r2SCAN run on TbTmAg₂O₄ (P3̄m1, trigonal) finished: conduction-band effective mass = 0.60 mₑ
r²SCAN+rVV10 run on LaY₃Se₆ (P2₁/m, monoclinic) finished: conduction-band effective mass = 0.74 mₑ
r²SCAN+rVV10 run on Tl₃La₂PuTe₆ (C2/m, monoclinic) finished: conduction-band effective mass = 41.00 mₑ
r²SCAN+rVV10 run on C₁₀H₄S₄ (C222₁, orthorhombic) finished: conduction-band effective mass = 8.10 mₑ
r²SCAN+rVV10 run on ThBrCl3 (Cmcm) finished: conduction-band effective mass = 3.10 mₑ
r²SCAN+rVV10 run on TlBiTeSe (R3m, rhombohedral) finished: conduction-band effective mass = 0.15 mₑ
r²SCAN+rVV10 run on K₂NaInP₂ (Ibam, orthorhombic) finished: conduction-band effective mass = 0.21 mₑ
r²SCAN+rVV10 run on C₈H₆Br₂Cl₂CuN₄ (P2₁/c, monoclinic) finished: conduction-band effective mass = 8.20 mₑ
r²SCAN+rVV10 run on EuSn₂I₆ (R3̄m, rhombohedral) finished: conduction-band effective mass = 0.41 mₑ
r2SCAN run on Li₂CdCl₄ (Imma, orthorhombic) finished: conduction-band effective mass = 0.45 mₑ
r²SCAN+rVV10 run on Rb3Pm2ErS6 (C2/m) finished: conduction-band effective mass = 0.55 mₑ
r²SCAN+rVV10 run on K₃YPu₂Te₆ (C2/m, monoclinic) finished: conduction-band effective mass = 18.00 mₑ
r2SCAN run on Rb₂Tl₂PdO₆ (C2/m, monoclinic) finished: conduction-band effective mass = 0.56 mₑ
r2SCAN run on LiCa₂IO₆ (P2₁/c, monoclinic) finished: conduction-band effective mass = 1.00 mₑ
r²SCAN+U run on YNi₂PaO₆ (P2₁/c, monoclinic) finished: conduction-band effective mass = 13.00 mₑ
r2SCAN run on LaSe₂F (P1̄, triclinic) finished: conduction-band effective mass = 0.52 mₑ
r²SCAN+U run on MgFeF₆ (P1̄, triclinic) finished: conduction-band effective mass = 11.00 mₑ
r²SCAN+rVV10 run on C₈H₈Br₂ (P2₁/c, monoclinic) finished: conduction-band effective mass = 1.30 mₑ
r2SCAN run on Ca4N2Te (Cmcm) finished: conduction-band effective mass = 0.65 mₑ
r²SCAN+U run on Ba₂VF₈ (C2/m, monoclinic) finished: conduction-band effective mass = 22.00 mₑ
r2SCAN run on CaCrH₅ (Pnma, orthorhombic) finished: conduction-band effective mass = 2.60 mₑ
r2SCAN run on RbMgH₂F (P4/mmm, tetragonal) finished: conduction-band effective mass = 0.43 mₑ
r²SCAN+rVV10 run on Zn₃SbI₃ (Pm, monoclinic) finished: conduction-band effective mass = 0.24 mₑ
r²SCAN+rVV10 run on RbMnP (P4/nmm, tetragonal) finished: conduction-band effective mass = 1.20 mₑ
r²SCAN+U run on Ca₂MnV₂O₈·2H₂O (P1̄, triclinic) finished: conduction-band effective mass = 5.20 mₑ
r²SCAN+rVV10 run on C₁₅H₁₇F₂NO₂ (P2₁, monoclinic) finished: conduction-band effective mass = 12.00 mₑ
r2SCAN run on ZnSe (R3m, rhombohedral) finished: conduction-band effective mass = 0.13 mₑ [experiment: ZnSe (F-43m): electron mass = 0.13 m_e]
r2SCAN run on DyAl₃C₃ (P6₃/mmc, hexagonal) finished: conduction-band effective mass = 0.31 mₑ
r2SCAN run on Na3Eu2(BO3)3 (Amm2) finished: conduction-band effective mass = 13.00 mₑ
r2SCAN run on LiMg₆ScO₈ (P4/mmm, tetragonal) finished: conduction-band effective mass = 0.94 mₑ
r²SCAN+rVV10 run on Na₂TlSnBr₆ (R3, rhombohedral) finished: conduction-band effective mass = 8.50 mₑ
r2SCAN run on Ho₃PON₄ (I4/mcm, tetragonal) finished: conduction-band effective mass = 0.97 mₑ